DFT results

Crystal & Space group & Case & Functional & Remark & Result & experimental value \\
\hline
In3O6Sc & Ia-3, cubic & - & HSE06 & - & calculated least direct gap 3.60 eV & - \\
MoSb2O6 & P-1 & - & the study of doping limits (r2SCAN, against HSE06's band edges) & - & n-type doping limit below the conduction-band bottom -0.32 eV & - \\
YCuOSe & P4/nmm & - & PBE0 & - & calculated band gap 3.08 eV & optical gap = 2.58 eV (polycrystal, bulk sample) \\
C4GaV8 & C2/m, monoclinic & dilute Au impurity & r2SCAN & - & heat of solution of Au -0.49 eV; heat of solution of Au at saturation -0.40 eV; change of volume by one atom of Au 1.3 Å³ & - \\
Fe2CoGa & F-43m & dilute Mn solute & r2SCAN & - & heat of solution of Mn -0.23 eV; heat of solution of Mn at saturation 0.11 eV; change of volume by one atom of Mn 2.4 Å³ & - \\
TaW3B4 & Pmm2 & (111) surface & r2SCAN & on the TaWB2 side of (111), O next to Ta, H to B and Ta & barrier to splitting adsorbed H2O in r2SCAN 0.69 eV; energy of H2O's fragments side by side in r2SCAN -1.52 eV; transition-state energy for splitting H2O in r2SCAN -0.299 eV & - \\
Te8Tm5 & C2/m, monoclinic & (20-1) face & r2SCAN+rVV10 & - & surface energy 0.55 J/m2 & - \\
AlBBaO4 & Cm, monoclinic & Pd at the Al position (Pd_Al) & r2SCAN, against HSE06's band edges & - & defect's donor level, below the conduction-band bottom 4.54 eV; defect's acceptor level, above the valence-band top 2.49 eV; defect's deepest level, from the nearer band edge 2.83 eV & - \\
ilmenite-type MnO3Ti & - & - & r2SCAN+U & - & hole mass in the heaviest direction 9.22 mₑ; holes' distance to the next band at their edge 0.26 eV; holes' least distance to the next band, among the states near their edge 0.11 eV; distance from the holes' edge to the other spin's 0.00 eV & - \\
NSn3Zr5 & P63/mcm, hexagonal & (10-12) face & r2SCAN & - & surface energy 1.53 J/m2 & - \\
argyrodite Ag9GaSe6 & P213, cubic & - & r2SCAN & - & volume 21.9 Å³/atom & volume = 21.52 Å³/atom (diffraction) \\
N4NbTi3 & Pm-3m, cubic & - & r2SCAN & - & shear modulus 191 GPa; Young's modulus 474 GPa & - \\
C18PdRh17V36 & P-6m2, hexagonal & - & r2SCAN & - & shear modulus 110 GPa; Young's modulus 289 GPa & - \\
double perovskite Ba2DyO6Sb & - & - & r2SCAN & - & volume 15.0 Å³/atom & volume = 14.98 Å³/atom (diffraction) \\
MgCu2-type Al2La & - & (331) face & r2SCAN+rVV10 & - & surface energy 1.27 J/m2 & - \\
MgO6PdSm2 & P21/c, monoclinic & vanadium at the Pd position & r2SCAN, against HSE06's band edges & 4f levels left out & defect's donor level, below the conduction-band bottom 1.08 eV; defect's deepest level, from the nearer band edge 1.08 eV & - \\
AgGaTe3Zn & C2221, orthorhombic & (110) face & the study of adsorption in HSE06+D4 (starting from r2SCAN's structures) & - & adsorption energy of S by HSE06+D4 0.46 eV & - \\
Al2Cd5Te8 & I-4m2, tetragonal & - & r2SCAN+rVV10 & - & bulk modulus 36 GPa & - \\
La4TeS3 & R-3m & - & LDA & - & volume 25.8 Å³/atom & - \\
CsCl-type MgY & - & without spin polarization & r2SCAN & - & density 3.39 g/cm³; cohesive energy 3.03 eV/atom; states at Fermi level 1.198 per eV per atom & - \\
KNdTe2 & R-3m, rhombohedral & - & the study of doping limits (r2SCAN+rVV10, against HSE06's band edges) & - & n-type doping limit below the conduction-band bottom -0.62 eV; p-type doping limit above the valence-band top -0.01 eV; lower doping limit -0.62 eV & - \\
O7SnV2 & Pa-3, cubic & - & r2SCAN & - & bulk modulus 67 GPa & - \\
AgGe2As3 & Cc & - & r2SCAN & - & density 5.53 g/cm³; energy above competing phases 73 meV/atom; cohesive energy 3.19 eV/atom; states at Fermi level 0.05 per eV per atom & - \\
Fe14MnSi & Cmmm, orthorhombic & (100) face & r2SCAN & - & surface energy 2.28 J/m2 & - \\